DFT (r2SCAN) predicts that WVO4 (space group P-421m) has a cell volume per atom of 10.3 Å^3/atom.
DFT (PBEsol) gives Zn4Si3GeO12 (space group #146) a cell volume per atom of 8.7 Å^3/atom.
PET-OMat-S (machine-learned potential) gives Au3Zn2Cu6 (space group C2/m) a cell volume per atom of 14.0 Å^3/atom.
PET-MAD-S 1.6 (machine-learned potential) gives Ba2SbH (space group #129) a cell volume per atom of 32.2 Å^3/atom.
DFT (r2SCAN) predicts that RaIrPtSe6 (space group #149) has a cell volume per atom of 29.8 Å^3/atom.
PET-MAD-S 1.6 (machine-learned potential) predicts that Pd3Ag4 (space group #71) has a cell volume per atom of 16.3 Å^3/atom.
DFT (r2SCAN) gives silver astatide (AgAt) (space group #216) a cell volume per atom of 38.7 Å^3/atom.
DFT (r2SCAN) gives Mg3YLu3Co2 (space group #6) a cell volume per atom of 22.7 Å^3/atom.
DFT (r2SCAN) gives Hg2ZnO3 (space group #36) a cell volume per atom of 15.4 Å^3/atom.
DFT (PBEsol) gives CdPb5S6 (space group #12) a cell volume per atom of 24.7 Å^3/atom.
DFT (r2SCAN) predicts that Mg2OsRuO8 (space group P2) (remark: doubtful) has a cell volume per atom of 10.8 Å^3/atom.
BEEF-vdW predicts that dicalcium germanate (Ca2GeO4) (space group #70) has a cell volume per atom of 14.6 Å^3/atom. As measured, Ca2GeO4 (Pnma) has a volume of 14.46 Å³/atom (295 K, diffraction).
DFT (r2SCAN) gives Cu6AlSn (space group P-6m2) a cell volume per atom of 13.1 Å^3/atom.
PET-OMAD-S (machine-learned potential) predicts that TaW2Al (space group #71) has a cell volume per atom of 15.9 Å^3/atom.
DFT (r2SCAN) gives lead monotelluride (PbTe) (space group #63) a cell volume per atom of 35.2 Å^3/atom. As measured, PbTe (Fm-3m) has a volume of 33.73 Å³/atom (diffraction).
DFT (r2SCAN) gives Au3Ag (space group #187) a cell volume per atom of 17.6 Å^3/atom.
Stillinger-Weber (force field) predicts that Zn2Cd2SSe2Te (space group #38) has a cell volume per atom of 25.8 Å^3/atom.
DFT (PBEsol) gives Ru3Ir2Ni (space group #156) a cell volume per atom of 13.2 Å^3/atom.
MACE-MPA-0 (machine-learned potential) predicts that In2AlAs3 (space group P-3m1) has a cell volume per atom of 21.8 Å^3/atom.
DFT-LDA predicts that alpha-silver aluminium oxide has a cell volume per atom of 10.7 Å^3/atom. Experiment gives AgAlO2 (P63/mmc) a volume of 11.09 Å³/atom (diffraction).
DFT (PBEsol) gives MnNiF6 (space group #148) a cell volume per atom of 11.5 Å^3/atom.
DFT (r2SCAN) predicts that Rb2KOCl (space group #63) has a cell volume per atom of 29.0 Å^3/atom.
DFT (r2SCAN) gives HfZr3Ta2W2Si4 (space group Pm) a cell volume per atom of 17.3 Å^3/atom.
DFT (r2SCAN) predicts that half-Heusler HoAuPb has a cell volume per atom of 26.8 Å^3/atom. As measured, it has a volume of 25.27 Å³/atom (diffraction).
DFT (PBEsol) gives V2Pd3 (space group #63) a cell volume per atom of 13.8 Å^3/atom.
DFT (r2SCAN) predicts that RbCdSbBr2Cl4 (space group #5) has a cell volume per atom of 34.3 Å^3/atom.
MACE-MPA-0 (machine-learned potential) gives Y4Ru4Ga (space group #12) a cell volume per atom of 21.5 Å^3/atom.
DFT (PBEsol) gives Gd3Ni3Al2Ga (space group #38) a cell volume per atom of 17.7 Å^3/atom.
DFT (r2SCAN) gives ruthenium monophosphide (RuP) (space group #12) a cell volume per atom of 13.6 Å^3/atom.
BEEF-vdW predicts that YScRhPd (space group #44) has a cell volume per atom of 19.5 Å^3/atom.
DFT (PBEsol) predicts that Nb4MnRuIr6 (space group #12) (remark: doubtful: it relaxed to a cell whose proportions differ from the given one's by over 8%) has a cell volume per atom of 14.7 Å^3/atom.
DFT (PBEsol) gives K3Ag5F8 (space group #38) a cell volume per atom of 15.6 Å^3/atom.